We ran HSE06 hybrid DFT on MgCo<sub>3</sub>Mn<sub>6</sub>O<sub>16</sub> [P3m1] (remark: not the ground state; doubtful: the cells may be in different spin or electronic states, so their differences needn't come from the stated change) and found that its calculated band gap is 1.5 eV.
We ran GLLB-SC on InAlSb2 [R3m] (+1.5% biaxial strain in the (0001) plane, other dimensions held) and found that its calculated band gap is 0.8 eV.
When MgTe [F-43m] (-1% uniaxial strain along [001]) is calculated with HSE06 hybrid DFT, the calculated band gap is 3.2 eV. Experiment gives unstrained MgTe (F-43m) a band gap of 3.5 eV (quoted in the Experimental column of Table 1).
When TiIrCoIn [F-43m] is calculated with HSE06 hybrid DFT, the calculated band gap is 0.0 eV.
We ran HSE06 hybrid DFT on Mg<sub>3</sub>Y [I4/mmm] and found that its calculated band gap is 0.0 eV.
When CsHgF [P4/nmm] is calculated with WC, the calculated band gap is 1.0 eV.
When CoC<sub>2</sub>N<sub>2</sub>SeS [Cm] is calculated with vdW-DF2, the calculated band gap is 0.0 eV.
We ran DD-r²SCANH on NaH2I [P21/m] and found that its calculated band gap is 7.5 eV.
When Cs3RbAu2P2 [Pm] is calculated with DSH, the calculated band gap is 1.9 eV.
When RbMgTlF<sub>4</sub> [I4mm] is calculated with B3PW91, the calculated band gap is 5.8 eV.
We ran HSE06 hybrid DFT on Ta<sub>2</sub>Nb<sub>4</sub>C<sub>3</sub> [P-3m1] and found that its calculated band gap is 0.0 eV.
We ran HSE06 hybrid DFT on SrC<sub>2</sub> [C2/m] (on the lattice of CaC2) and found that its calculated band gap is 3.2 eV.
When Zn3Al2 [I4/mmm] is calculated with DFT (PBEsol), the calculated band gap is 0.0 eV.
When B2 BaTe (at 3 GPa) is calculated with WC, the calculated band gap is 0.4 eV.
We ran HSE06+D3(BJ) on ordered Hf<sub>0.5</sub>Zr<sub>0.5</sub>STe [Cm] (+1% biaxial strain in the (100) plane) and found that its calculated band gap is 0.2 eV.
We ran evGW@r²SCAN on B1 PbS and found that its calculated band gap is 1.0 eV. As measured, PbS (Fm-3m) has a band gap of 0.41 eV (bulk).